| Crystal | Symmetry | Case | Functional | Remark | Result | experiment |
|---|---|---|---|---|---|---|
| ScInO3 | No. 10 | - | HSE06 | - | computed direct gap Eg,dir 3.095 eV | - |
| Sr3NiO4 | No. 221 | - | HSE06 | not the ground state | density 5.207 g cm⁻³; mean NN distance 2.486 angstrom; lattice parameter a 4.972 angstrom; average distance from the Ni site to its 6 nearest neighbors 2.486 angstrom | - |
| Mg4S2SeTe | No. 121 | - | r²SCAN | - | mean atomic volume 25.9 Å^3/atom | - |
| Fe2Pt3Al | Cmmm | spins alternating (100) planes | r²SCAN | doubtful: it includes the strain energy of another functional's geometry | energy relative to the ferromagnetically initialized state 277.4 meV per Fe atom | - |
| Li4MnPd5 | No. 123 | - | HSE06 | not the ground state; doubtful | density of states within about 0.2 eV of the Fermi energy 0.182 states/eV per atom | - |
| Fe3Al | Fm-3m | - | r²SCAN | doubtful | local orbital moment on the most magnetic species 0.061 μB | - |
| gamma-ZrH | P42/mmc | +1.6% biaxial strain in the (001) plane | LDA | - | mean atomic volume 12.6 Å^3/atom | unstrained ZrH (P42/mmc): volume 13.01 Å³/atom (diffraction) |
| TaRh2 | No. 71 | - | PET-OMat-S (machine-learned potential) | - | compression modulus 227 GPa | - |
| Li2ZnSiS2Te2 | No. 5 | - | r²SCAN | - | median energy of optical excitations 5.765 eV | - |
| AgHg2GaTe4 | I-42m | -2.25% biaxial strain in the (001) plane, other dimensions held | revPBE0 | - | computed band gap Eg 1.30 eV | - |
| Ca5Au2 | C2/c | - | LDA | - | density of states within about 0.4 eV of the Fermi energy 0.828 states/eV per atom | - |
| WNb2MoAs4 | No. 25 | - | GGA-PBEsol | - | E_form -0.43 eV/atom | - |
| Ca2CdPSb | No. 36 | uniaxial strain ε = +1% along [100] | r²SCAN | - | mean atomic volume 27.2 Å^3/atom | - |
| PtNi7Si8 | No. 8 | - | GGA-PBEsol | - | E_form -0.60 eV/atom | - |
| Ti2TaNbCo4Al4 | Cm | - | mBEEF | - | density of states within about 0.4 eV of the Fermi energy 0.612 states/eV per atom | - |
| SrTaBiO6 | No. 149 | - | DD-r2SCANH | - | computed band gap Eg 3.86 eV | - |
| Mo2B | P-31m | - | PBEsol+DMFT | - | largest screened d-shell local moment in the paramagnetic phase 0.080 μB; max. instantaneous d moment 1.740 μB; quasiparticle mass enhancement 1.110 | - |
| Pt5Ni4Co | P4/mmm | +5.4% shear strain between [110] and [001] | GGA-PBEsol | - | net magnetic moment μ 0.58 μ_B/atom | - |
| Sc2Te2S | No. 166 | - | r2SCAN+rVV10 | - | computed band gap Eg 0.17 eV | - |
| Rh8Cu | No. 139 | - | PET-OMat-S (machine-learned potential) | without LO-TO splitting | highest-frequency Γ mode without LO–TO splitting 213 cm^-1 | - |
| magnesium acetylide | No. 136 | +0.75% (110) biaxial strain | evGW@r2SCAN | - | computed direct gap Eg,dir 5.653 eV | - |
| fluorite-type PtSn2 | Fm-3m | +1.5% biaxial strain in the (111) plane, other dimensions held | HSE06 | - | computed band gap Eg 0.00 eV | - |
| SnBrI | No. 62 | biaxially strained by +1.5% in the (001) plane, cell otherwise fixed | GW (G0W0@HSE06) | - | computed band gap Eg 3.64 eV | - |
| FeCoGa | No. 107 | - | r²SCAN | doubtful | elastic modulus C44 97.98 GPa; local orbital moment on the most magnetic species 0.059 μB; Poisson's ratio (Voigt–Reuss–Hill average) 0.307; isotropic aggregate VP 5.364 km s⁻¹; transverse acoustic velocity vT in polycrystalline form 2.832 km s⁻¹; elastic Debye temperature θD 409.9 K | - |